Computed values

When ordered InP0.5As0.5 (P4/mmm, no. 123) is calculated with DFT (PBEsol), the formation energy is -0.04 eV per atom.
We ran PET-OMat-S (machine-learned potential) on ReRbKBr6 (F-43m, no. 216) (remark: not the ground state) and found that its formation energy is -1.14 eV per atom.
We ran DFT (PBEsol) on Cu4Pb3BaTe8 (I4mm, no. 107) and found that its formation energy is -0.31 eV per atom.
When CoCrVTa (I4/mmm, no. 139) is calculated with PET-OMat-S (machine-learned potential), the formation energy is -0.08 eV per atom.
When AlMg3Pd4 (Im-3m, no. 229) is calculated with PET-OMAD-S (machine-learned potential), the formation energy is -0.76 eV per atom.
We ran hybrid DFT (HSE06) on Bi2O3 (Pbcn, no. 60) and found that its formation energy is -1.11 eV per atom. As measured, Bi2O3 (P21/c) has a formation enthalpy of -138 kcal/mol, or -1.2 eV/atom (298 K).
When Cs2TeCl4Br2 (I4/mmm, no. 139) is calculated with hybrid DFT (HSE06), the formation energy is -1.32 eV per atom.
We ran DFT (LDA) on PdPt2NiS8 (C2/m) (remark: doubtful: it includes the strain energy of another functional's geometry) and found that its formation energy is -0.48 eV per atom.
When WMo3Ba6O18 (R3, no. 146) is calculated with hybrid DFT (HSE06), the formation energy is -2.65 eV per atom.
When CdHg4SSe4 (I-4m2) is calculated with vdW-DF2 (remark: doubtful: it includes the strain energy of another functional's geometry), the formation energy is -0.06 eV per atom.
We ran WC on Ni4PtFeMn2 (Cmmm, no. 65) (remark: doubtful: it includes the strain energy of another functional's geometry) and found that its formation energy is -0.07 eV per atom.
We ran DFT (PBEsol) on Bi6Y5La (C2/m, no. 12) and found that its formation energy is -0.97 eV per atom.
We ran N12 on Na3AsS4 (Pmn21, no. 31) and found that its formation energy is -0.67 eV per atom.
When Ag3PtNiY3 (P-62c, no. 190) is calculated with TM (remark: doubtful: it includes the strain energy of another functional's geometry), the formation energy is -0.45 eV per atom.
We ran DFT (PBEsol) on V3B3C (Cmcm, no. 63) and found that its formation energy is -0.78 eV per atom.
When Ir2Na2RbK3Br12 (Cm, no. 8) is calculated with DFT (LDA) (remark: doubtful: it includes the strain energy of another functional's geometry), the formation energy is -1.49 eV per atom.
We ran DFT (LDA) on Ba2SiO4 (P21/m, no. 11) (remark: doubtful: it includes the strain energy of another functional's geometry) and found that its formation energy is -3.19 eV per atom. Experiment gives Ba2SiO4 (Pnma) a formation enthalpy of -2287.8 kJ/mol (298 K).
We ran hybrid DFT (HSE06) on Hf2CSe MAX phase (remark: doubtful: it includes the strain energy of another functional's geometry) and found that its formation energy is -1.31 eV per atom.
When Cs2SnPbSe6 (P1) is calculated with PET-OMAD-S (machine-learned potential), the formation energy is -0.58 eV per atom.
We ran DFT (r2SCAN) on Ni3RuCu3Mo (Pmm2, no. 25) and found that its formation energy is 0.23 eV per atom.
When Ca2IrO4 (Cmmm) is calculated with DFT (r2SCAN), the formation energy is -2.24 eV per atom.
We ran DFT (LDA) on ZrS2Br2 (C2/m) (remark: doubtful: it includes the strain energy of another functional's geometry) and found that its formation energy is -1.58 eV per atom.
When ZnAgCr4Te8 (F-43m, no. 216) is calculated with MS0 (remark: doubtful: it includes the strain energy of another functional's geometry), the formation energy is -0.39 eV per atom.
When thoreaulite (SnTa2O6) is calculated with DFT (r2SCAN), the formation energy is -2.74 eV per atom.
We ran r2SCAN+SOC on chalcopyrite CuInS2 (I-42d) and found that its formation energy is -0.66 eV per atom. When it is measured, the formation enthalpy is -222 kJ/mol (give or take 0.034, from 902 to 1,110 K, by Knudsen-cell mass spectrometry).
We ran DFT (PBEsol) on Ti3Ta2C5 (Immm, no. 71) and found that its formation energy is -0.89 eV per atom.
We ran hybrid DFT (HSE06) on Zr4NiGa (P4/mcc) and found that its formation energy is -0.37 eV per atom.
We ran WC on RhCoAs2 (P21/m, no. 11) (remark: doubtful: it includes the strain energy of another functional's geometry) and found that its formation energy is -0.40 eV per atom.
We ran DFT (r2SCAN) on ScRu2Bi (Fm-3m) and found that its formation energy is -0.33 eV per atom.
When MoCs2OF5 (I4mm, no. 107) is calculated with DFT (r2SCAN), the formation energy is -2.91 eV per atom.
When SnAu2F8 (P-1) is calculated with r2SCAN+D3(BJ)-ATM, the formation energy is -1.75 eV per atom.
We ran DFT (LDA) on Mo5Nb3 (Im-3m, no. 229) (remark: doubtful: it includes the strain energy of another functional's geometry) and found that its formation energy is -0.10 eV per atom.